Simulation summary

V2Cu (space group Fmmm, No. 69) by PBEsol (remark: without LO-TO splitting) -> highest Γ-point phonon frequency 301 1/cm
Sn2As2Te5 (space group P-3m1, No. 164) by LDA (remark: without LO-TO splitting) -> highest Γ-point phonon frequency 183 1/cm
15R-ZnS (space group R3m), -1.5% uniaxial strain along [1-100] by PBEsol (remark: without LO-TO splitting) -> highest Γ-point phonon frequency 340 1/cm [expt.: unstrained ZnS (F-43m): highest zone-centre phonon 277 cm⁻¹ (Raman scattering at room temperature)]
ScN (space group P-6m2, No. 187) by LDA (remark: without LO-TO splitting) -> highest Γ-point phonon frequency 346 1/cm [expt.: ScN (Fm-3m): highest zone-centre phonon 340.7 cm⁻¹ (film, spectroscopic ellipsometry)]
hcp Ru (space group P63/mmc), -1% uniaxial strain along [1-100] by HSE06 (remark: without LO-TO splitting) -> highest Γ-point phonon frequency 262 1/cm
TiV2Co6Sn3 (space group Immm, No. 71) by r2SCAN (remark: without LO-TO splitting) -> highest Γ-point phonon frequency 274 1/cm
Mg4CdS5 (space group I-4m2, No. 119) by PET-OMAD-S (machine-learned potential) (remark: without LO-TO splitting) -> highest Γ-point phonon frequency 398 1/cm
bromellite (BeO), strained +6.75% in shear between [1-100] and [11-20] by r2SCAN (remark: without LO-TO splitting) -> highest Γ-point phonon frequency 899 1/cm [expt.: unstrained BeO (bromellite, P63mc): highest zone-centre phonon 1097 cm⁻¹ (Raman)]